First-principles data

Compound	Space group	System	Functional	Remark	Result	observed
InGa3N4	P-4m2	+2.25% uniaxial strain along [100]	PBEsol on HSE06 bands + SOC	-	electron mobility at 300 K (mean over directions) 1970 cm²/(V s); electron mobility at 300 K (along the stress) 2043 cm²/(V s); electron mobility at 300 K (across the stress, on average) 1933 cm²/(V s); hole mobility at 300 K (mean over directions) 87.81 cm²/(V s); hole mobility at 300 K (along the stress) 20.51 cm²/(V s); hole mobility at 300 K (across the stress, on average) 121.5 cm²/(V s)	-
MnCoPtNi	Pmmm	+1.5% biaxial strain in the (001) plane, other dimensions held	PBEsol	-	magnetic moment 1.14 μB per atom	-
Zr2TiPt3GeSi2	Imm2	-	PBEsol	without LO-TO splitting	highest zone-center phonon 335 cm⁻¹	-
RbK2InCl4	P2/m	+1.5% biaxial strain in the (001) plane	HSE06	-	calculated smallest direct gap 4.421 eV	-
SrMoF6	I4/m	+2% uniaxial deformation along [110], cell otherwise fixed	MACE-MPA-0 (machine-learned potential)	doubtful	energy relative to the unstrained cell 2.998 meV/atom; uniaxial stress, positive in tension 2.080 GPa	-
Fe3Co2	Fmmm	-	PBEsol	-	density of states within about 0.4 eV of the Fermi level 0.934 states/eV per atom; spin polarisation near the Fermi level -38.70 %; largest spin moment on one atom 2.588 μB	-
PtNiCuAl3	P4mm	-	PBEsol	-	lowest optical phonon at the zone centre (negative if imaginary) 88.57 cm⁻¹	-
Li3LaSb2	P-3m1	on the lattice of Li3LaBi2	LC-ωPBE	-	calculated smallest direct gap 5.210 eV	-
GaAl2P2Sb	Imm2	-	r2SCAN	-	electron effective mass 0.21 electron masses	-
stannite-type Cu2CdSiTe4	-	under biaxial strain of +2% in the (110) plane	SevenNet-l3i5+D3(BJ) (machine-learned potential)	-	energy relative to the unstrained cell 5.924 meV/atom; mean in-plane stress, positive in tension 1.709 GPa	-
LaAg2Sn2	I4/mmm	-	LDA	-	volume 23.1 Å³ per atom	-
CsK3Au2Bi2	Pm	-	r2SCAN	doubtful	mean electronic relative permittivity 7.699; long-wavelength refractive index (mean over directions) 2.775	-
MgInAlTe4	I-4	-	r2SCAN	-	static dielectric constant 9.5	-
Ta2MoCB2	Pm	-	PBEsol	without LO-TO splitting	highest zone-center phonon 1122 cm⁻¹	-
MoSi	P4/nmm	-	PBEsol+DMFT	-	largest lasting moment of a d shell in the paramagnet 0.111 μB; largest instantaneous moment of a d shell 1.719 μB; mass enhancement of the quasiparticles 1.083	-
kesterite Cu2ZnSnSe4	-	-	PBEsol+D3(BJ)	-	volume 22.0 Å³ per atom	Cu2ZnSnSe4 (I-42m): volume 22.93 Å³/atom (diffraction)
YScV2O8	I-4	-	LDA	-	electron effective mass 2.01 electron masses	-
TaV4W	F-43m	-	TM	-	density of states within about 0.2 eV of the Fermi level 0.352 states/eV per atom	-
RbSnP	R3m	-	GW (G₀W₀@PBE)	-	calculated band gap 1.13 eV	-
CsKNaLiTe2	Pmm2	-	r2SCAN	-	mean electronic relative permittivity 4.010; long-wavelength refractive index (mean over directions) 2.002	-
LiSrCuClF5	P1	-	r2SCAN	-	highest zone-centre vibration of the computed cell 483.6 cm⁻¹; largest spin moment on one atom 1.158 μB; energy of mixing from LiSrCuF6 and LiSrCuCl6 in the P312 structure 5.516 meV/atom	-
CuPdAg4	Pmmm	-	EAM (force field)	without LO-TO splitting	highest zone-center phonon 191 cm⁻¹	-
LiBa2AgSb2	P-6m2	-	PBE0-1/3	-	calculated band gap 1.86 eV	-
MoGe	Pm-3m	-	PBEsol	-	density of states within about 0.2 eV of the Fermi level 1.231 states/eV per atom	-